First-principles data

According to DD-RSH-CAM, LuPO4 [I41/a] has a calculated widest gap in the density of states around EF of 9.960 eV and a calculated ε(lowest unoccupied) − ε(highest occupied) of 9.960 eV. When LuPO4 (I41/amd) is measured, the optical gap is 8.6 eV (host exciton creation energy).
At the r2SCAN+SOC level, Al substituting for Sn in YScPd4Sn2 [R-3m] (1 in 8) (remark: doubtful: it includes the strain energy of another functional's geometry) shows a substitutional energy of -0.31 eV.
At the r2SCAN-L level, Ir5Nb4V [P4/mmm, No. 123] (remark: doubtful: it includes the strain energy of another functional's geometry) shows a heat of formation of -0.55 eV per atom.
At the HSE level, a Rh-for-Ti substitution in antiferrodistortive strontium titanate (1/8 substitution) (remark: doubtful: it includes the strain energy of another functional's geometry) shows a substitutional energy of 7.91 eV.
At the r2SCAN+rVV10 level, a neutral La antisite on the Ga site (site 2 of 3) in AgGa4Ir3La2 [P-4m2, No. 115] (30-atom simulation cell) shows an electronic density of states near the Fermi level (within about 0.4 eV) of 0.576 states/eV per atom.
At the r²SCAN level, LiZrMn2Se6 [P-3m1] shows an electronic density of states near the Fermi level (within about 0.4 eV) of 0.302 states/eV per atom, a spin polarisation in the vicinity of the Fermi level of 91.07 % and a max. atomic spin moment ms of 3.780 μB.
According to GGA-PBEsol, a Li-for-Fe substitution (site 1 of 2) in orthorhombic iron disilicide (1/8 substitution) has a net spin magnetic moment per cell of 0.916 μB and a max. atomic spin moment ms of 0.182 μB.
At the rev-vdW-DF2 level, Bi4Cl4S3Se [Pm, No. 6] (remark: doubtful: the cell and its end members may not have kept one structure) shows a mixing energy relative to BiSCl and BiSeCl in the Pnma structure of 3.799 meV per atom.
According to HISS, Bi2SeTe2 [P2_1/m, No. 11] has a calculated lowest direct bandgap of 1.037 eV. As measured, Bi2SeTe2 (tetradymite, rhombohedral, R-3m) has a band gap of 0.26 eV (powder, 300 K, diffuse reflectance FT-IR).
At the GGA-PBEsol level, CaSc2Zn9 [C2/m, No. 12] shows a Debye temperature ΘD from the average sound velocity of 370.1 K.
At the MACE-MPA-0 (machine-learned potential) level, a (110)-oriented surface of Mo4Ta4W3 [C2/m, No. 12] (thickness t = 13.3 Å) shows a γ_surf of 3.06 J m-2.
At the PBEsol+DMFT level, a (110)-oriented surface of Co2HfSc [P4/mmm, No. 123] (thickness t = 8.8 Å) shows a long-time d-shell moment in the paramagnet (maximum over sites) of 0.259 μB, an instantaneous d-shell moment (maximum over sites) of 1.454 μB and a quasiparticle mass enhancement factor m*/mb of 1.399.